Simulation summary

Crystal; Symmetry; measured; Theory; Remark; Result
CaZnOS (calcium zinc oxysulfide); P63mc, hexagonal; band gap 3.7 eV (hexagonal); AM05; -; calculated least direct gap 2.83 eV
wolframite-type manganese tungsten oxide; -; -; r2SCAN+rVV10, corrected for spin-orbit coupling; -; calculated band gap 1.8 eV
Mo (molybdenum); -; volume 15.58 Å³/atom (diffraction); r2SCAN meta-GGA; -; volume 16 Å³ per atom
CsGdHgSe3; Cmcm, orthorhombic; -; optB86b-vdW; -; formation energy -1.3 eV per atom
BaGa4Se7 (BGSe); Pc, monoclinic; -; r2SCAN meta-GGA; -; formation energy -1.0 eV per atom
Tl2Te3 (dithallium tritelluride); Cc, monoclinic; Tl2Te3 (C2/c): formation enthalpy -90.2 kJ/mol, or -0.187 eV per atom (at 298 K, by electromotive force measurements); B3LYP; it relaxed far from the starting structure; formation energy -0.2 eV per atom
magnesium aluminium oxide spinel; -; -; BLYP; the highest polar mode's; TO phonon at Γ 629 cm⁻¹
CoS2 (cobalt disulphide); Pa-3, cubic; formation enthalpy -142 kJ/mol; BEEF-vdW, with its ensemble's spread; -; formation energy -0.3 eV per atom
AgVO2(IO3)2; Pccn, orthorhombic; -; revPBE+D3; -; formation energy -0.8 eV per atom
L12 Mn3Ir; Pm-3m, cubic; -; revPBE; -; volume 13 Å³ per atom
α-hafnium metal; -; volume 22.38 Å³/atom (diffraction); AM05; -; volume 22 Å³ per atom
Ca3Ga3TaSi2O14; P321; -; HSE06 hybrid DFT; -; bulk modulus 109 GPa
diamond cubic Si; Fd-3m; longitudinal speed of sound 9 km/s (293 K), transverse speed of sound 5.32 km/s (298 K, quasi-isotropic), Debye temperature 625 K (diamond type); DFT (PBE); -; "longitudinal speed of sound 8.68 km/s; transverse speed of sound 5.23 km/s; Debye temperature 627 K"
Ir2S3 (diiridium trisulfide); Pbcn, orthorhombic; -; SCAN; -; volume 16 Å³ per atom
delta-molybdenum mononitride; P63mc, hexagonal; -; revTPSS; -; spin moment of Mo 0.00 μB
AlBr3 (aluminium tribromide); P21/c, monoclinic; volume 33.86 Å³/atom (diffraction); PBE0; it relaxed far from the starting structure; volume 46 Å³ per atom